Calculated properties

DFT-LDA run on BiSbSeTe2, sheet (remark: without LO-TO splitting) finished: highest phonon wavenumber at q = 0 (without LO–TO splitting) = 187 1/cm
DFT-LDA run on cubic bismuth monotelluride [No. 225] (remark: without LO-TO splitting) finished: highest phonon wavenumber at q = 0 (without LO–TO splitting) = 101 1/cm [lab value: BiTe (P-3m1): highest zone-centre phonon = 128 cm⁻¹ (film, Raman at room temperature)]
PET-OMat-S (machine-learned potential) run on K3Na3Cu6As4 [Cm] (remark: without LO-TO splitting) finished: highest phonon wavenumber at q = 0 (without LO–TO splitting) = 287 1/cm
PET-OMAD-S (machine-learned potential) run on B2 LaMg [Pm-3m], +1% biaxial strain in the (110) plane (remark: without LO-TO splitting) finished: highest phonon wavenumber at q = 0 (without LO–TO splitting) = 194 1/cm
PET-OMat-S (machine-learned potential) run on orthorhombic In2SbCl [No. 31], under uniaxial strain of +2% in the [010] direction (remark: without LO-TO splitting) finished: highest phonon wavenumber at q = 0 (without LO–TO splitting) = 196 1/cm
GGA-PBEsol run on monoclinic TaSbSe5 [No. 6] (remark: doubtful: it relaxed to a cell whose proportions differ from the given one's by over 8%; without LO-TO splitting) finished: highest phonon wavenumber at q = 0 (without LO–TO splitting) = 268 1/cm
GGA-PBEsol run on fluorite-type barium chloride (remark: without LO-TO splitting) finished: highest phonon wavenumber at q = 0 (without LO–TO splitting) = 164 1/cm
MACE-MPA-0 (machine-learned potential) run on trigonal Pb2ZnSe3 [No. 156] (remark: without LO-TO splitting) finished: highest phonon wavenumber at q = 0 (without LO–TO splitting) = 187 1/cm
MACE-MPA-0 (machine-learned potential) run on alpha-W2C [P-3m1], +1.6% biaxial strain in the (0001) plane, other dimensions held (remark: without LO-TO splitting) finished: highest phonon wavenumber at q = 0 (without LO–TO splitting) = 454 1/cm
GGA-PBEsol run on hexagonal sodium antimonide [No. 194], under uniaxial strain of +1% in the [1-100] direction (remark: without LO-TO splitting) finished: highest phonon wavenumber at q = 0 (without LO–TO splitting) = 204 1/cm
MACE-MPA-0+D3(BJ) (machine-learned potential) run on monoclinic ScLuO3 [No. 12] (remark: without LO-TO splitting) finished: highest phonon wavenumber at q = 0 (without LO–TO splitting) = 641 1/cm
rev-vdW-DF2 run on graphite (carbon) [No. 194], under biaxial strain of -2.4% in the (0001) plane, other dimensions fixed (remark: without LO-TO splitting) finished: highest phonon wavenumber at q = 0 (without LO–TO splitting) = 1711 1/cm [lab value: unstrained C (hexagonal graphite, P63/mmc): highest zone-centre phonon = 1588 cm⁻¹ (298 K, E1u mode, infrared-active, infrared reflectance)]
GGA-PBE run on δ-hafnium nitride (remark: without LO-TO splitting) finished: highest phonon wavenumber at q = 0 (without LO–TO splitting) = 487 1/cm
SevenNet-0 (machine-learned potential) run on hexagonal TiNiCd [No. 189] (remark: doubtful: it relaxed to a cell whose proportions differ from the given one's by over 8%; without LO-TO splitting) finished: highest phonon wavenumber at q = 0 (without LO–TO splitting) = 221 1/cm
GGA-PBEsol run on tetragonal ordered Cd0.5Zn0.5Te [No. 115] (remark: without LO-TO splitting) finished: highest phonon wavenumber at q = 0 (without LO–TO splitting) = 173 1/cm
PET-OMat-S (machine-learned potential) run on hexagonal Fe2CoNi [No. 187] (remark: without LO-TO splitting) finished: highest phonon wavenumber at q = 0 (without LO–TO splitting) = 294 1/cm
GGA-PBEsol run on beta-Si3N4 [P63/m], at 4 GPa (remark: without LO-TO splitting) finished: highest phonon wavenumber at q = 0 (without LO–TO splitting) = 1060 1/cm [lab value: Si3N4 (beta, P63/m) at ambient pressure: highest zone-centre phonon = 1045 cm⁻¹ (ceramic, 300 K, micro-Raman)]
GGA-PBE run on tetragonal TiNbRu2 [No. 123] (remark: without LO-TO splitting) finished: highest phonon wavenumber at q = 0 (without LO–TO splitting) = 289 1/cm
PBE+D3(BJ) run on hexagonal NbPF [No. 187] (remark: without LO-TO splitting) finished: highest phonon wavenumber at q = 0 (without LO–TO splitting) = 449 1/cm
PET-MAD-S 1.6+D3(BJ) (machine-learned potential) run on SnSSe [P-3m1], +1.5% biaxial strain in the (0001) plane, other dimensions held (remark: without LO-TO splitting) finished: highest phonon wavenumber at q = 0 (without LO–TO splitting) = 328 1/cm
SevenNet-l3i5 (machine-learned potential) run on tetragonal Ca2ScNbO6 [No. 87] (remark: without LO-TO splitting) finished: highest phonon wavenumber at q = 0 (without LO–TO splitting) = 802 1/cm
GGA-PBE run on LiNbO3-type lithium tantalate, under uniaxial strain of -1.5% in the [11-20] direction (remark: without LO-TO splitting) finished: highest phonon wavenumber at q = 0 (without LO–TO splitting) = 886 1/cm
MACE-MPA-0 (machine-learned potential) run on BaAg2ZrTe4 [Cmm2] (remark: without LO-TO splitting) finished: highest phonon wavenumber at q = 0 (without LO–TO splitting) = 219 1/cm
PBE+D3(BJ) run on WMoS3Se [Cm], +4.5% shear strain between [001] and [010] (remark: without LO-TO splitting) finished: highest phonon wavenumber at q = 0 (without LO–TO splitting) = 438 1/cm